Calculated properties

ZrTa3C4 (C2/m), -1.6% uniaxial strain along [100] by DFT (PBEsol) => volume 11.3 Å3/atom
K2TaAlO6 (Fm-3m) by HSE06 hybrid DFT => electronic DOS in a window of about ±0.2 eV centered on the Fermi energy 0.435 states/eV per atom
C2H12Ga2N2 (#14) by MVS => calculated E_g^dir 5.404 eV
Ca2Ag8BiSb (P-4m2), +4.5% shear strain between [100] and [001] by HISS => calculated band gap 0.00 eV
TiTa2Mo (Fm-3m) by DFT (PBEsol) => longitudinal acoustic velocity (polycrystalline average) 4.733 km s⁻¹, polycrystalline transverse sound velocity 2.217 km s⁻¹, elastic Debye temperature θ_D 291.8 K
CdCl6CrTl (#149) by HSE06 hybrid DFT => calculated band gap 3.34 eV
ordered Tl2S0.5Se0.5 (#12) by r2SCAN meta-GGA => electronic DOS in a window of about ±0.2 eV centered on the Fermi energy 0.057 states/eV per atom
AlO6Sr2Ta (#123), started as P4/mmm (form 2) by RS-DDH => calculated E_g^dir 3.587 eV
Heusler AlCo2Ta, -1% biaxial strain in the (001) plane by DFT (PBEsol) => electronic DOS in a window of about ±0.2 eV centered on the Fermi energy 0.462 states/eV per atom, avg. Fermi velocity v_F 2.795 10⁵ m/s, spin polarization P close to the Fermi level 12.99 %, largest atomic spin magnetic moment 0.955 Bohr magnetons, strain energy per atom 2.831 meV/atom, average in-plane stress (tensile positive) -3.046 GPa [measured: unstrained AlCo2Ta (Fm-3m): ordered moment = 0.75 μB (for Co)]
Al6As5Sb (P3m1) by r2SCAN meta-GGA => volume 23.9 Å3/atom
Se4Ti3 (#12), +0.75% uniaxial strain along [001] by DFT (PBEsol) => unit-cell parameter a 13.35 Å, b-axis length 3.468 Å, length of lattice vector c 6.430 Å, mass density 5.808 g/cm^3, mean nearest-neighbor separation 2.538 Å, minimum distance from Ti to its nearest neighbors 2.515 Å
RhPt8 (I4/mmm) by r²SCAN+SOC => formation energy per atom 0.00 eV per atom
CdPb4S5 (#79) by DFT (PBEsol) => bulk elastic modulus 57 GPa
Cr2V2W (#166) by MACE-MPA-0 (machine-learned potential) => formation energy per atom -0.05 eV per atom
In3Pd2 (#194) by PET-OMat-S (machine-learned potential) => volume 22.2 Å3/atom
Mg2OSc6 (#225) by DFT-LDA (remark: doubtful: it includes the strain energy of another functional's geometry) => formation energy per atom -0.74 eV per atom
Au3CuIr4Ni2Pt6 (#1), at 1.5 GPa by r2SCAN meta-GGA => volume 14.6 Å3/atom
Al5N3PAs (R3m) by DFT (PBEsol) => formation energy per atom -0.75 eV per atom
Ge4STe3 (R3m) by SevenNet-0 (machine-learned potential) => volume 27.8 Å3/atom
CoGa5U (#123), +3% uniaxial strain along [001] by MS-B86bl => electronic DOS in a window of about ±0.2 eV centered on the Fermi energy 0.733 states/eV per atom
O6PbTa2 (#123) by MACE-MPA-0 (machine-learned potential) => lowest optical phonon frequency at Γ (imaginary shown as negative) -60.51 cm-1
Ca6OY2 (#225) by PET-OMat-S (machine-learned potential) => Voigt–Reuss–Hill shear modulus 11.54 GPa, polycrystalline Young's modulus (Hill) 29.65 GPa, elastic tensor component C11 31.11 GPa, elastic tensor component C12 18.93 GPa, elastic tensor component C44 17.67 GPa, Poisson's ratio from the Hill-averaged bulk and shear moduli 0.285
La2O6PbTi (#146) by SevenNet-0 (machine-learned potential) => Voigt–Reuss–Hill shear modulus 30.50 GPa, polycrystalline Young's modulus (Hill) 81.92 GPa, elastic tensor component C11 168.9 GPa, elastic tensor component C12 102.4 GPa, elastic tensor component C13 61.65 GPa, elastic tensor component C33 81.34 GPa
CdI2, sheet by HSE06@PBE => calculated band gap 3.35 eV
CsHI2 (#140), -1.5% uniaxial strain along [100] by DFT (PBEsol) => calculated band gap 3.73 eV
Cl10Ge4H6Si4 (#2) by r²SCAN+D3(BJ) => calculated E_g^dir 4.275 eV
Pb6SSe2Te3 (#12) by r2SCAN meta-GGA (remark: doubtful) => effective mass of electrons 0.15 m_0
Pu2InGa (P4/mmm) by PBEsol+SOC => net magnetic moment μ 0.00 μB/atom
NbSSe5Sn2 (#156) by rev-vdW-DF2 => formation energy per atom -0.50 eV per atom
NiAs-type AlAs, +2% uniaxial strain along [0001] by r2SCAN meta-GGA => average Poisson strain -0.618 %
Ag5Nb (#123) by r2SCAN meta-GGA => spectral reflectance at 589 nm 70.77 %, RI at 589 nm 1.588, k at 589 nm 3.877, RI at 193 nm 1.090, k at 193 nm 1.581
BiInO8V2 (#82) by DFT (PBEsol) => formation energy per atom -2.05 eV per atom